HISS predicts that O-site Ge (Ge_{O}) (site 4 of 5) in monoclinic InVO4 in C2/m, #12 (sublattice concentration 1/16) has a calculated largest gap near E_F of 2.857 eV, a calculated energy separation between the highest filled and lowest empty states of 2.857 eV and a total magnetic moment per cell of 2 μB. Measurements on BaTiO3 (P4mm) find a band gap of 3.55 eV (polycrystal, optical band gap). HISS gives orthorhombic perovskite BaTiO3 a calculated largest gap near E_F of 4.573 eV and a calculated energy separation between the highest filled and lowest empty states of 4.573 eV. DD-PBE0 gives Ga5Al2P7 in Cm a calculated largest gap near E_F of 2.212 eV and a calculated energy separation between the highest filled and lowest empty states of 2.212 eV. r2SCAN+D3(BJ)-ATM predicts that N-site S (SN) (site 3 of 7) in YSc5InN7 in Cm, #8 (sublattice concentration 1/28) has a calculated largest gap near E_F of 0.958 eV and a calculated energy separation between the highest filled and lowest empty states of 0.000 eV. N12 predicts that neutral S on the Pb site (SPb) (site 1 of 3) in Pb5SnS6 in C2/m, #12 (36 atoms per supercell) has a calculated largest gap near E_F of 0.563 eV and a calculated energy separation between the highest filled and lowest empty states of 0.563 eV. Experiment gives Cu2ZnGeS2Se2 (alloy, I-4) a band gap of 1.69 eV (film, external quantum efficiency edge). r2SCAN predicts that a neutral S vacancy in Cu2ZnGeS2Se2 in Fmm2 (32-atom cell) has a calculated largest gap near E_F of 0.424 eV and a calculated energy separation between the highest filled and lowest empty states of 0.424 eV. B3LYP predicts that NaCdVO4 in Cmcm, #63 has a calculated largest gap near E_F of 5.041 eV and a calculated energy separation between the highest filled and lowest empty states of 5.041 eV. Experiment gives ZrS (NaCl type, Fm-3m) a band gap of 0 eV (a metal, no gap). HSE06 gives ZrS in I4_1md, #109 a calculated largest gap near E_F of 0.343 eV and a calculated energy separation between the highest filled and lowest empty states of 0.343 eV.